{"compound": "FeIr₃", "space_group": "Pm-3m", "system": "under uniaxial strain of +0.8% in the [001] direction", "method": "PBEsol", "cell volume per atom [Å³/atom]": 13}
{"compound": "V₆TeSe", "space_group": "P3", "system": "pressure: 6 GPa", "method": "r²SCAN", "cell volume per atom [Å³/atom]": 13}
{"compound": "CrW3C2N2", "space_group": "P3m1", "method": "PBEsol", "cell volume per atom [Å³/atom]": 10}
{"compound": "BaSiCl6", "space_group": "Fm-3m", "method": "PBEsol", "cell volume per atom [Å³/atom]": 35}
{"compound": "C₁₀H₄Sb₂S₂", "space_group": "P2₁/c", "method": "r2SCAN+D3(BJ)", "cell volume per atom [Å³/atom]": 15}
{"compound": "Sc₈Ru₂LiZn", "space_group": "I4/mmm", "method": "PET-OMat-S (machine-learned potential)", "cell volume per atom [Å³/atom]": 20}
{"compound": "lead monosulfide", "space_group": "P6₃mc", "system": "+1% (0001) biaxial strain", "observed": "unstrained PbS (Fm-3m): volume = 25.91 Å³/atom (150 K, diffraction)", "method": "rev-vdW-DF2", "cell volume per atom [Å³/atom]": 30}
{"compound": "CoNi₂Si₃", "space_group": "P4/mmm", "method": "r²SCAN", "cell volume per atom [Å³/atom]": 11}
{"compound": "Y₂FeC", "space_group": "Immm", "system": "alternating spin-up and spin-down (110) planes", "method": "PBEsol", "cell volume per atom [Å³/atom]": 20}
{"compound": "Fe₂Co₃Ge", "space_group": "P-3m1", "method": "r²SCAN", "cell volume per atom [Å³/atom]": 12}
{"compound": "NbWPd₈", "space_group": "P4/m", "method": "SCAN", "cell volume per atom [Å³/atom]": 15}
{"compound": "CsCoC₄O₄", "space_group": "I-4", "system": "-1.5% (001) biaxial strain", "method": "PBEsol", "cell volume per atom [Å³/atom]": 19}
{"compound": "SnTiS₃Te", "space_group": "P3m1", "method": "rev-vdW-DF2", "cell volume per atom [Å³/atom]": 23}
{"compound": "cubic titanium trialuminide", "system": "under uniaxial strain of -2% in the [110] direction", "method": "mBEEF", "cell volume per atom [Å³/atom]": 15}
{"compound": "MnAl2Ga", "space_group": "P63/mmc", "system": "spins parallel", "method": "PBEsol", "cell volume per atom [Å³/atom]": 14}
{"compound": "thortveitite-type scandium digermanate", "system": "pressure: 12 GPa", "method": "CHGNet 0.3.0+D3(BJ) (machine-learned potential)", "cell volume per atom [Å³/atom]": 11}
{"compound": "PdSiTe", "space_group": "Pca2₁", "method": "SOGGA", "cell volume per atom [Å³/atom]": 19}
{"compound": "Ga₂O₆BrCl", "space_group": "R3m", "method": "r²SCAN", "cell volume per atom [Å³/atom]": 17}
{"compound": "InAgTeSe", "space_group": "P2/m", "method": "PET-MAD-S 1.6 (machine-learned potential)", "cell volume per atom [Å³/atom]": 26}
{"compound": "uranium monoarsenide", "space_group": "P6₃/mmc", "system": "initialized in the wurtzite phase", "observed": "UAs (Fm-3m): volume = 23.96 Å³/atom (diffraction)", "method": "LDA", "cell volume per atom [Å³/atom]": 28}
{"compound": "SrCaPdNiAs₄", "space_group": "P1", "system": "under uniaxial strain of -0.5% in the [100] direction", "method": "PBEsol", "cell volume per atom [Å³/atom]": 20}
{"compound": "GaTaO4", "space_group": "Immm", "method": "r²SCAN", "cell volume per atom [Å³/atom]": 11}
{"compound": "Cd4Hg2SeSTe4", "space_group": "C222", "method": "HSE06", "cell volume per atom [Å³/atom]": 32}
{"compound": "DyCuOSe", "space_group": "P4/nmm", "system": "-2.25% (100) biaxial strain", "method": "MACE-MPA-0 (machine-learned potential)", "cell volume per atom [Å³/atom]": 16}
{"compound": "Na3VTe4", "space_group": "P-43m", "method": "r²SCAN", "cell volume per atom [Å³/atom]": 54}
{"compound": "Mo₄Cr₃WMn₄Al₄", "space_group": "P-43m", "method": "r²SCAN", "remark": "doubtful", "cell volume per atom [Å³/atom]": 15}
{"compound": "H₄Hg₂N₂BrCl", "space_group": "Pmm2", "system": "-2.4% (001) biaxial strain", "method": "HSE06", "cell volume per atom [Å³/atom]": 16}
{"compound": "W₅Mo₇", "space_group": "P2/m", "system": "-2% (001) biaxial strain", "method": "r²SCAN", "cell volume per atom [Å³/atom]": 15}
{"compound": "NiCu₅", "space_group": "Cmmm", "system": "pressure: 2.5 GPa", "method": "MEAM (force field)", "cell volume per atom [Å³/atom]": 11}
{"compound": "HfTiNi₄Si₄", "space_group": "Cmmm", "method": "r²SCAN", "cell volume per atom [Å³/atom]": 13}
{"compound": "copper indium selenide", "space_group": "R-3m", "system": "+1.5% (0001) biaxial strain", "observed": "unstrained CuInSe2 (I-42d): volume = 24.24 Å³/atom (diffraction)", "method": "MACE-MPA-0 (machine-learned potential)", "cell volume per atom [Å³/atom]": 21}
{"compound": "HgGe₂SnS₄", "space_group": "Cmmm", "method": "r²SCAN", "cell volume per atom [Å³/atom]": 21}